Simulation summary

When Na2HgSnSe4(100) surface (I-4, No. 82) (13.5 Å film) is calculated with PBEsol, the calculated band gap is 1.33 eV.
When a neutral Mg vacancy in MgZn3Se4 (P-43m) (32-atom cell, from the pure elements) is calculated with PBEsol, the defect formation energy is 4.44 eV.
When a (110) surface slab of Co2AlSi (about 8 Å thick (on the ordered crystal's own axes), with Ga for the outermost Al) is calculated with HISS (remark: doubtful), the work function is 4.62 eV.
When ordered Cs0.5K0.25Rb0.25CaBi (I4mm, No. 107) is calculated with HSE06, the calculated band gap is 1.42 eV.
When Cu on the Ge site in MnGaGe (P4/nmm, No. 129) (1 in 8) is calculated with PBEsol (remark: doubtful), the net spin moment of the cell is 14.88 μB.
When the (100) surface of Rh3Cu (I4/mmm) (3.7 Å film) is calculated with r2SCAN, the mean distance to the nearest neighbour is 2.549 Å, the distance between the film's outermost nuclei is 2.200 Å and the shortest distance between two atoms is 2.525 Å.
We ran DD-PBE0 on Fe on the Ga site in hexagonal GaP (1 in 18) (remark: doubtful) and found that its calculated widest gap near the Fermi level is 0.739 eV. When GaP (P63mc) is measured, the band gap is 2.19 eV (nanostructure, film, 10 K, photoluminescence excitation).
When S on the O site (next to 1 Nb) in ZrNbO4F (P2221, No. 17) (1 in 16) is calculated with SevenNet-0 (machine-learned potential), the substitution energy is 3.02 eV.
When Cr on the Mn site in H2MnP2O7 (C2/c, No. 15) (1 in 4) is calculated with r2SCAN, the lattice constant a is 7.090 Å, the lattice constant b is 7.902 Å, the lattice constant c is 9.380 Å, the mean distance from the doped site to its 6 nearest neighbours is 2.195 Å and the change in volume per atom is 0.353 %.
We ran r2SCAN on a neutral Bi monovacancy in MgIn2Bi (P4/mmm, No. 123) (32-atom cell, from the pure elements) and found that its defect formation energy is 0.90 eV.
We ran rVV10 on CaSb2F12 (C2) and found that its mean electron mass is 0.85 electron masses.
We ran SevenNet-0 (machine-learned potential) on Ti4GaC2As(11-20) surface (P-6m2, No. 187) (4.6 Å film) and found that its surface energy is 1.94 J/m².
We ran r2SCAN on In on the Zn site (site 1 of 3) in La2Au3Zn4Ga (P-4m2, No. 115) (1 in 16) and found that its lattice constant a is 4.334 Å, its lattice constant c is 11.00 Å, its mean distance from the doped site to its 4 nearest neighbours is 2.740 Å and its change in volume per atom is 1.091 %.
We ran r²SCAN+SOC on La3ZnIn2(110) surface (P4/mmm, No. 123) (5.3 Å film) (remark: doubtful: it includes the strain energy of another functional's geometry) and found that its surface energy is 0.81 J/m².
When the (001) surface of Zr2BN (Cmcm) (12.7 Å film) is calculated with PBEsol, the surface energy is 2.78 J/m².
When a neutral Al monovacancy (site 1 of 4) in Ga3Al4P6As (Cm, No. 8) (28-atom cell) is calculated with PBEsol (remark: doubtful: the moment doesn't fit the electron count, so bands are partly filled on this k-mesh), the net spin moment of the cell is 0.700 μB and the largest spin moment on one atom is 0.147 μB.
When a sheet of V3CrSe8 (R-3m) (2 layers) is calculated with PBEsol+DMFT, the largest lasting moment of a d shell in the paramagnet is 2.752 μB and the largest instantaneous moment of a d shell is 3.103 μB.
We ran PBEsol on CsRbH2Br4 (I422) and found that its volume is 31.9 Å³ per atom.
We ran PBEsol on Cs2CrF6 (Fm-3m, No. 225) and found that its largest spin moment on one atom is 1.688 μB.
We ran r2SCAN on a neutral Ir monovacancy in CrIr2Zn (P4/mmm, No. 123) (32-atom cell, from the pure elements) and found that its defect formation energy is 2.30 eV.
When NaCl-type PuTe(110) surface (8.7 Å film) is calculated with HSEsol, the calculated band gap is 0.00 eV.
We ran r2SCAN on Ta4Mo3(11-20) surface (R3m, No. 160) (11.3 Å film) and found that its surface energy is 2.78 J/m².
We ran rVV10 on tetragonal antiperovskite Li2HOCl and found that its volume is 11.7 Å³ per atom.
When Ti3VC2N2 (Cm, No. 8) is calculated with r2SCAN, the energy of formation is -1.37 eV per atom.